Simulation summary

spinel MnV2O4 / rev-vdW-DF2 / rigidity modulus μ of the isotropic aggregate 43.0 GPa / isotropic modulus of elasticity E 119 GPa / ν (polycrystalline) 0.384 / C11 226 GPa / C12 144 GPa / C13 144 GPa
YbAgGe (space group P-62m) / PBE / rigidity modulus μ of the isotropic aggregate 31.5 GPa / isotropic modulus of elasticity E 81.7 GPa / ν (polycrystalline) 0.296 / C11 99.7 GPa / C12 42.2 GPa / C13 56.6 GPa; vs experimental value: C11 = 61.8 GPa (ZrNiAl type, single crystal, 4.2 K, ultrasonic phase comparison)
cadmium silicon phosphide chalcopyrite / rVV10 / rigidity modulus μ of the isotropic aggregate 38.7 GPa / isotropic modulus of elasticity E 99.0 GPa / ν (polycrystalline) 0.277 / C11 114 GPa / C12 52.9 GPa / C13 58.9 GPa
wurtzite beryllium oxide (space group P63mc) / LAK / rigidity modulus μ of the isotropic aggregate 171 GPa / isotropic modulus of elasticity E 407 GPa / ν (polycrystalline) 0.192 / C11 464 GPa / C12 114 GPa / C13 82.9 GPa; vs experimental value: shear modulus = 162 GPa (bromellite, isotropic average), Young's modulus = 310 GPa (ceramic), Poisson's ratio = 0.26 (hexagonal, ceramic, 99.5% pure), C11 = 470 GPa (bromellite, 298 K), C12 = 126.5 GPa (wurtzite, single crystal, 298 K, adiabatic), C13 = 88.5 GPa (wurtzite, 298 K, ultrasonic)
rock-salt rubidium chloride / vdW-DF-cx / rigidity modulus μ of the isotropic aggregate 8.00 GPa / isotropic modulus of elasticity E 20.5 GPa / ν (polycrystalline) 0.279 / C11 38.7 GPa / C12 3.7 GPa / C13 3.7 GPa; vs experimental value: shear modulus = 7.4 GPa (polycrystal, 298 K), Young's modulus = 19 GPa (polycrystal, 298 K), Poisson's ratio = 0.3 (polycrystal, 298 K), C11 = 36.45 GPa (rock salt, single crystal), C12 = 6.09 GPa (single crystal, 259 K)
Ti2CS (space group P63/mmc) / rev-vdW-DF2 / rigidity modulus μ of the isotropic aggregate 139 GPa / isotropic modulus of elasticity E 334 GPa / ν (polycrystalline) 0.203 / C11 343 GPa / C12 101 GPa / C13 109 GPa; vs experimental value: shear modulus = 129 GPa (polycrystal, sound velocity), Young's modulus = 290 GPa (hexagonal 211 MAX phase, ceramic, 300 K, ultrasonic echo-pulse), Poisson's ratio = 0.16 (ultrasonic pulse-echo sound velocities)
Ca2MgSi2O7 (space group P-421m) / HSE06 / rigidity modulus μ of the isotropic aggregate 36.5 GPa / isotropic modulus of elasticity E 97.0 GPa / ν (polycrystalline) 0.327 / C11 152 GPa / C12 90.7 GPa / C13 50.4 GPa; vs experimental value: C11 = 175 GPa (295 K, piezoelectric resonance), C13 = 66 GPa (295 K, piezoelectric resonance)
zircon-type thulium phosphate / r2SCAN+rVV10 / rigidity modulus μ of the isotropic aggregate 77.3 GPa / isotropic modulus of elasticity E 202 GPa / ν (polycrystalline) 0.304 / C11 327 GPa / C12 36.2 GPa / C13 110 GPa; vs experimental value: Young's modulus = 162 GPa (polycrystal, 98% dense), Poisson's ratio = 0.303 (polycrystal, 98% dense)
rock-salt ZrC (space group Fm-3m) / r2SCANh / rigidity modulus μ of the isotropic aggregate 179 GPa / isotropic modulus of elasticity E 427 GPa / ν (polycrystalline) 0.197 / C11 484 GPa / C12 110 GPa / C13 110 GPa; vs experimental value: shear modulus = 166 GPa (isotropic average), Young's modulus = 400 GPa (298 K), Poisson's ratio = 0.196, C11 = 472 GPa (rock salt, single crystal), C12 = 98.7 GPa (cubic, single crystal, 298 K)
skutterudite iridium triarsenide / BEEF-vdW / rigidity modulus μ of the isotropic aggregate 81.1 GPa / isotropic modulus of elasticity E 198 GPa / ν (polycrystalline) 0.221 / C11 235 GPa / C12 60.2 GPa / C13 60.2 GPa
GdB6 (space group Pm-3m) / BLYP / rigidity modulus μ of the isotropic aggregate 97.0 GPa / isotropic modulus of elasticity E 242 GPa / ν (polycrystalline) 0.248 / C11 440 GPa / C12 20.3 GPa / C13 20.3 GPa; vs experimental value: Young's modulus = 209 GPa (polycrystal, 96.7% dense), C11 = 467 GPa (single crystal, 200 K, ultrasonic), C12 = 51 GPa (single crystal, 200 K, ultrasonic)
ulexite (NaCaB5O6(OH)6·5H2O) / r2SCAN+rVV10 / rigidity modulus μ of the isotropic aggregate 19.7 GPa / isotropic modulus of elasticity E 51.4 GPa / ν (polycrystalline) 0.305 / C11 89.2 GPa / C12 22.4 GPa / C13 24.5 GPa
brucite magnesium hydroxide (space group P-3m1) / PBEsol / rigidity modulus μ of the isotropic aggregate 41.5 GPa / isotropic modulus of elasticity E 99.7 GPa / ν (polycrystalline) 0.202 / C11 165 GPa / C12 47.3 GPa / C13 13.7 GPa; vs experimental value: shear modulus = 35.8 GPa (Brillouin elastic constants), C11 = 156.7 GPa (brucite, trigonal, single crystal, 300 K, Brillouin scattering), C12 = 44.4 GPa (brucite (CdI2-type, trigonal), single crystal, 300 K, Brillouin spectroscopy), C13 = 12 GPa (brucite, trigonal, single crystal, 300 K, Brillouin scattering)
rubidium tetrachlorocuprate (space group Cmce) / BEEF-vdW / rigidity modulus μ of the isotropic aggregate 6.92 GPa / isotropic modulus of elasticity E 17.8 GPa / ν (polycrystalline) 0.285 / C11 33.6 GPa / C12 9.3 GPa / C13 9.2 GPa
Ce7Ni3 (space group P63mc) / vdW-DF-cx (remark: it relaxed far from the starting structure) / rigidity modulus μ of the isotropic aggregate 16.9 GPa / isotropic modulus of elasticity E 46.5 GPa / ν (polycrystalline) 0.373 / C11 79.9 GPa / C12 49.3 GPa / C13 49.2 GPa
AlB2-type ScB2 (space group P6/mmm) / PBE / rigidity modulus μ of the isotropic aggregate 195 GPa / isotropic modulus of elasticity E 437 GPa / ν (polycrystalline) 0.120 / C11 497 GPa / C12 49.2 GPa / C13 67.4 GPa; vs experimental value: Young's modulus = 480 GPa (experiment quoted from Levchenko et al.)